Computed values

hybrid DFT (HSE06) predicts that Zn substituting for Cd in a sheet of CdBr2 (1 in 12) has an a of 4.012 Å, a thickness excluding van der Waals radii of 3.108 Å, a mean dopant-site bond length (CN = 6) of 2.657 Å and a change in the in-plane area per atom of -1.060 %.

DFT (r2SCAN) predicts that Mg-site In in B8 magnesium telluride (1 in 24) has an a of 4.216 Å, a c-axis length of 6.899 Å, a mean dopant-site bond length (CN = 6) of 3.058 Å and a change in cell volume per atom of 0.865 %.

DFT (r2SCAN) predicts that intermetallic SrFe2In3 in No. 63 (remark: not the ground state) has an a of 10.99 Å, a cell parameter along the b axis of 9.119 Å and a c-axis length of 5.462 Å.

DFT (r2SCAN) predicts that Sn substituting for Sc (site 2 of 4) in Sc2InAlN4 in Pmm2 (12.5% Sn) has an a of 3.139 Å, a cell parameter along the b axis of 4.476 Å, a c-axis length of 12.66 Å, a mean dopant-site bond length (CN = 6) of 2.202 Å and a change in cell volume per atom of 0.601 %.

Measurements on MnO (Fm-3m) find a density of 5.43 g/cm³ (293 K). DFT (r2SCAN) gives MnO in P42/mmc an a of 3.000 Å, a c-axis length of 5.193 Å, a crystal density of 5.041 g/cc, a mean nearest-neighbour distance of 1.984 Å and a mean nearest-neighbour (NN) distance of manganese for a coordination number of 4 of 1.984 Å.

DFT (r2SCAN) gives intermetallic Y4ZnGa3 in No. 44 an a of 4.076 Å, a cell parameter along the b axis of 4.295 Å, a c-axis length of 21.83 Å, a crystal density of 5.476 g/cc, a mean nearest-neighbour distance of 2.845 Å and a shortest interatomic distance d_min of 2.598 Å.

DFT (r2SCAN) gives Zr substituting for Ta (next to 5 Al, 7 Cu, 3 Ta and 1 W) in Ta3WCu4Al4 in Cm (16.7% Zr) an a of 8.505 Å, a cell parameter along the b axis of 5.022 Å, a c-axis length of 8.037 Å, a mean dopant-site bond length (CN = 16) of 2.959 Å and a change in cell volume per atom of 1.536 %.

DFT (r2SCAN) gives intermetallic Ti2Ni2Sn in No. 136 an a of 6.766 Å and a c-axis length of 6.413 Å.

r2SCAN+D3(BJ) gives ordered Hf0.6Ti0.4Se2 in No. 164 an a of 3.676 Å and a c-axis length of 30.65 Å.

r2SCAN+D3(BJ) predicts that Cu substituting for Ag in AgS2 in Fmmm (1 in 10) has an a of 3.678 Å, a cell parameter along the b axis of 10.50 Å, a c-axis length of 12.71 Å, a mean dopant-site bond length (CN = 4) of 2.341 Å and a change in cell volume per atom of -0.737 %.

hybrid DFT (HSE06) gives Sr2Ta2O7 in C2/m an a of 6.792 Å, a cell parameter along the b axis of 10.38 Å, a c-axis length of 5.709 Å, a crystal density of 5.474 g/cc, a mean nearest-neighbour distance of 1.970 Å and an angle between the a and c axes of the conventional cell of 101.8 deg.

Measurements on HC2N3 (Cmc21) find a = 7.536, b = 4.435, c = 4.03 Å (electron diffraction, on the paper's own axes). DFT (PBEsol) predicts that carbon nitride imide (HC2N3) has an a of 7.620 Å, a cell parameter along the b axis of 4.474 Å and a c-axis length of 4.026 Å.

DFT (r2SCAN) predicts that Ga-site Ti (site 3 of 3) in Ga3AlNAs3 in No. 25 (1 in 12) has an a of 3.791 Å, a cell parameter along the b axis of 3.871 Å, a c-axis length of 10.38 Å, a mean dopant-site bond length (CN = 4) of 2.324 Å and a change in cell volume per atom of -0.415 %.

DFT (r2SCAN) predicts that N-site P (next to 1 Ge, 1 Hf and 2 Si) in HfGe3Si2N8 in No. 12 (1 in 16) has an a of 11.06 Å, a cell parameter along the b axis of 5.832 Å, a c-axis length of 5.840 Å and a change in cell volume per atom of 8.419 %.

DFT (r2SCAN) predicts that La3Ni4Si2 (lanthanum nickel silicide) in No. 12 has an a of 11.32 Å, a cell parameter along the b axis of 4.049 Å, a c-axis length of 8.338 Å, a crystal density of 6.645 g/cc, a mean nearest-neighbour distance of 2.528 Å and an angle between the a and c axes of the conventional cell of 112.2 deg.

DFT (r2SCAN) predicts that O-site Cl in RuO3 (ruthenium(VI) oxide) in No. 182 (1 in 18) has an a of 4.784 Å, a c-axis length of 4.376 Å, a mean dopant-site bond length (CN = 2) of 2.313 Å and a change in cell volume per atom of 4.169 %.

DFT (PBEsol) predicts that Ni-site Ag in intermetallic FeNiAu2 in No. 99 (1 in 8) has an a of 2.764 Å, a c-axis length of 7.469 Å, a mean dopant-site bond length (CN = 12) of 2.723 Å and a change in cell volume per atom of 1.516 %.

DFT (r2SCAN) predicts that N-site F in Ti4N (titanium nitride) in No. 65 (1 in 6) has an a of 6.947 Å, a cell parameter along the b axis of 6.968 Å, a c-axis length of 3.021 Å, a mean dopant-site bond length (CN = 6) of 2.176 Å and a change in cell volume per atom of 0.317 %.

DFT (r2SCAN) gives Zr-site Sb in Pb3Zr2TiO9 (lead zirconium titanium oxide) in No. 38 (1 in 4) an a of 12.15 Å, a cell parameter along the b axis of 5.853 Å, a c-axis length of 5.953 Å, a mean dopant-site bond length (CN = 6) of 2.102 Å and a change in cell volume per atom of -0.035 %.

DFT (r2SCAN) gives Hf3VCN3 in Amm2 an a of 3.176 Å, a cell parameter along the b axis of 9.004 Å and a c-axis length of 6.320 Å.

hybrid DFT (HSE06) gives O-site P (6-fold site) in CsNaTiO3 (cesium sodium titanium oxide) in No. 63 (1 in 18) an a of 5.965 Å, a cell parameter along the b axis of 13.52 Å, a c-axis length of 5.554 Å, a mean dopant–nearest-neighbour distance of 2.401 Å and a change in cell volume per atom of 16.90 %.

DFT (r2SCAN) predicts that Si-site Ga in MgCu2SiS4 in No. 121 (1 in 4) has an a of 5.390 Å, a c-axis length of 10.35 Å, a mean dopant-site bond length (CN = 4) of 2.272 Å and a change in cell volume per atom of 1.125 %.

DFT (r2SCAN) predicts that Ta-site Ti in intermetallic Ta2Ir2Au in No. 127 (25% Ti) has an a of 7.544 Å, a c-axis length of 2.928 Å, a mean dopant-site bond length (CN = 12) of 2.867 Å and a change in cell volume per atom of -1.352 %.

DFT (PBEsol) predicts that NaPrS2 (sodium praseodymium sulfide) in No. 166 has an a of 4.064 Å, a c-axis length of 19.68 Å, a crystal density of 4.035 g/cc, a mean nearest-neighbour distance of 2.830 Å and a shortest interatomic distance d_min of 2.796 Å.

DFT (r2SCAN) predicts that Ga substituting for Ti in Ba2SnTiO6 in Fm-3m (1 in 4) has an a of 8.139 Å, a mean dopant-site bond length (CN = 6) of 2.016 Å and a change in cell volume per atom of 0.284 %.

DFT (r2SCAN) predicts that Cs2NbSBr5 in No. 107 has an a of 7.567 Å and a c-axis length of 11.07 Å.

DFT (r2SCAN) gives Bi-site Ag in intermetallic Zr6RhBi2 in No. 189 (1 in 6) an a of 8.014 Å, a c-axis length of 3.619 Å, a mean dopant-site bond length (CN = 9) of 3.034 Å and a change in cell volume per atom of -0.894 %.

DFT (PBEsol) predicts that Ti-site Hf in intermetallic TiMnCoPt in No. 216 (1 in 8) has an a of 6.034 Å, a mean dopant-site bond length (CN = 8) of 2.667 Å and a change in cell volume per atom of 1.226 %.

DFT (r2SCAN) gives intermetallic MoIr2 in No. 62 an a of 4.781 Å, a cell parameter along the b axis of 4.377 Å, a c-axis length of 8.332 Å, a crystal density of 18.30 g/cc, a mean nearest-neighbour distance of 2.695 Å and a shortest interatomic distance d_min of 2.694 Å.

As measured, CsPbCl3 (Pnma) has a = 7.914 Å (powder XRD, on the paper's own axes). DFT (PBEsol) predicts that orthorhombic caesium lead chloride in No. 62 has an a of 7.998 Å, a cell parameter along the b axis of 11.13 Å and a c-axis length of 7.720 Å.

DFT (r2SCAN) gives BaZnGa in P63/mmc an a of 4.385 Å and a c-axis length of 10.33 Å.

DFT (r2SCAN) predicts that Mg-site Pb in intermetallic MgTi2Sn in No. 123 (12.5% Pb) has an a of 4.186 Å, a c-axis length of 4.293 Å, a mean dopant-site bond length (CN = 12) of 3.013 Å and a change in cell volume per atom of 0.924 %.